Calculated properties

Compound	Space group	Functional	V/N [Å³/atom]	experiment
cubic Al8Ga6ZnIrSc16	Fm-3m	DFT (r2SCAN)	19	-
orthorhombic Be2LuCa2Si3	Cmcm	DFT (PBEsol)	19	-
tetragonal GaCuMn4	P4/mmm	DFT (r2SCAN)	14	-
tetragonal TaRuO5	P4/nmm	r²SCAN+rVV10	14	-
triclinic BiSn2F	P-1	r²SCAN+rVV10	29	-
monoclinic Ni2Cu2O5	C2/c	r²SCAN+U	10	-
triclinic zinc pyrovanadate (Zn2V2O7)	P-1	DFT (r2SCAN)	12	Zn2V2O7 (C2/m): volume 12.71 Å³/atom (diffraction)
orthorhombic TaHf2C	C2221	DFT (r2SCAN)	17	-
trigonal ordered Hf0.5Zr0.5Co2Si	P3m1	DFT (r2SCAN)	13	-
orthorhombic Al4PtGe5	Cmcm	DFT (r2SCAN)	21	-
trigonal HfNiAc2SbAsF4	P3m1	hybrid DFT (HSE06)	18	-
orthorhombic MgGd2O4	Pbam	DFT (r2SCAN)	13	-